AlCuAg₂ [I-4m2, tetragonal] / DFT-PBE (remark: doubtful: it includes the strain energy of another functional's geometry) / heat of formation: -0.03 eV atom⁻¹
WTaTe4 [P-6m2], Sb substituting for W, 1 in 4 / rev-vdW-DF2 / unit cell dimension a: 3.696 Å / c-axis length: 13.71 Å / mean dopant–neighbour distance over the 6 closest atoms: 2.963 Å / atomic volume change ΔΩ/Ω_0: 3.124 %
(110)-oriented B2 AuLu surface, d_slab = 7.4 Å / DFT-r2SCAN / average nearest-neighbor distance: 2.963 Å / geometric slab thickness excluding atomic radii: 4.926 Å / separation of the closest pair of atoms: 2.902 Å
Zn₅S₄Te [I-4m2, tetragonal] / DFT-PBEsol / electron effective mass m*: 0.13 m0
Be3ZnTe4 [R3m], Ag substituting for Be (site 1 of 3), 1 in 12 / PBE0 (remark: doubtful) / net μ_spin per cell: 0.000 μ_B / largest on-site spin moment: 0.000 μ_B
Al₈AgCuNi₆ [Cmmm, orthorhombic] / DFT-PBEsol / volume per atom: 12.4 Å³/atom
PtSSe, P at the Se position (PSe) in a sheet, 1 out of 12 / DFT-PBEsol (remark: doubtful) / work function φ: 5.25 eV
Ge₇Si₅ [R3, rhombohedral] / SCAN (remark: doubtful: it includes the strain energy of another functional's geometry) / heat of formation: 0.04 eV atom⁻¹
Hf₃Si₃N₈ [R3, rhombohedral], neutral Si vacancy (VSi), pure-element reservoirs, 28-atom supercell / DFT-PBEsol (remark: doubtful) / E_form: 6.70 eV
NiRu₃ [Cmc2₁, orthorhombic] / DFT-PBE / volume per atom: 13.1 Å³/atom
rock-salt CaSe [Fm-3m] / BLYP (remark: doubtful: it includes the strain energy of another functional's geometry) / heat of formation: -2.14 eV atom⁻¹; vs expt.: formation enthalpy = -368.4 kJ/mol
rhombohedral graphite (carbon) [R-3m, rhombohedral], two-dimensional structure, 3L / DFT (LDA) (remark: doubtful) / work function φ: 4.51 eV; vs expt.: C (graphene, P63/mmc): work function = 4.6 eV (monolayer)